Simulation summary

cooperite (platinum(II) sulfide), geometry: r2SCAN by r²SCANh → calculated least direct gap 1.52 eV; vs measured: optical gap 0.8 eV (tetragonal, B17, polycrystal)
Cs1 Sb1 Se2 (P21/c, no. 14) by r²SCAN0 → volume 36.9 Å³/atom; vs measured: volume 35.65 Å³/atom (diffraction)